Simulation summary

Task: estimate the PBE+D3(BJ) result for MoSe$_{4}$W (C2/m, No. 12).
Answer: a 26.13 Å, lattice constant b 3.280 Å, cell parameter along the c axis 5.682 Å, density ρ 8.323 g/cm^3, average nearest-neighbor distance 2.531 Å and conventional-cell β 102.6 degrees

Task: estimate the LDA (VWN) result for Br$_{2}$GeLa$_{2}$ (R$\bar{3}$m, No. 166) (remark: doubtful).
Answer: directionally averaged hole effective mass (harmonic mean) 0.821 m0

Task: estimate the vdW-DF-C09 result for 1T-NbTe$_{2}$ (P$\bar{3}$m1, No. 164).
Answer: lowest optical-branch frequency at the BZ center (negative for an imaginary mode) 113.5 cm^-1

Task: estimate the GGA-PBEsol result for B$_{2}$N$_{4}$ScY (P4/mmm, No. 123).
Answer: near-Fermi-level density of states (DOS, window half-width ≈ 0.2 eV) 0.251 states/eV per atom

Q: What does HSE give for h-ScN (P63/mmc)?
A: The calculated minimum direct energy gap is 2.328 eV.
When ScN (rock-salt, Fm-3m) is measured, the smallest direct gap is 2.1 eV.

Q: What does PBE+D3(BJ) give for InGa3O6 (Cm) (at 9 GPa)?
A: The calculated minimum direct energy gap is 2.081 eV.
In the lab, In0.5Ga1.5O3 (alloy, monoclinic beta-Ga2O3 type (dominant), C2/m) shows a band gap of 4.55 eV (film).

Task: estimate the GGA-PBE result for PtNiSi2 (P4mm).
Answer: E$_{form}$ -0.48 eV/atom

Q: What does SevenNet-0 (machine-learned potential) give for BiLi$_{2}$NbO$_{6}$ (R$\bar{3}$, No. 148)?
A: The compression modulus is 93 GPa.

Task: estimate the PW91 result for GeSn (F$\bar{4}$3m, No. 216) (under an applied pressure of 6 GPa).
Answer: calculated band gap 0.00 eV

Task: estimate the TPSS result for CsCl-type FeTi.
Answer: near-Fermi-level density of states (DOS, window half-width ≈ 0.2 eV) 0.243 states/eV per atom and avg. Fermi velocity v$_{F}$ 5.013 10⁵ m/s

Q: What does r²SCAN give for HfO$_{8}$Zr$_{3}$ (Immm, No. 71)?
A: The directionally averaged hole effective mass (harmonic mean) is 1.973 m0.

Task: estimate the PET-OMat-S+D3(BJ) (machine-learned potential) result for 1T-HfSe2 (P-3m1) (at 4 GPa).
Answer: lowest optical-branch frequency at the BZ center (negative for an imaginary mode) 103.9 cm^-1

Q: What does r²SCAN give for Hf3ZrN4 (Imm2) (+1% uniaxial strain along [010])?
A: The near-Fermi-level density of states (DOS, window half-width ≈ 0.2 eV) is 0.244 states/eV per atom, the energy relative to the unstrained structure is 1.859 meV atom⁻¹ and the uniaxial stress σ (positive in tension) is 5.220 GPa.

Task: estimate the DFT-LDA result for Ni (Im$\bar{3}$m, No. 229).
Answer: near-Fermi-level density of states (DOS, window half-width ≈ 0.2 eV) 1.798 states/eV per atom, avg. Fermi velocity v$_{F}$ 2.585 10⁵ m/s, degree of spin polarisation around E$_{F}$ -50.70 % and largest local magnetic moment (spin contribution) 0.513 μB
Experiment gives Ni (fcc, Fm-3m) an ordered moment of 0.6 μB (for Ni, 0 K, neutron diffraction).

Q: What does GGA-PBE give for CsCl-type PtSc?
A: The volume per atom is 18.0 Å³ per atom.
Experiment gives it a volume of 17.48 Å³/atom (diffraction).

Task: estimate the GGA-PBEsol result for LiNbO3-type LiO$_{3}$Ta.
Answer: calculated band gap 3.70 eV
As measured, it has a band gap of 4.8 eV.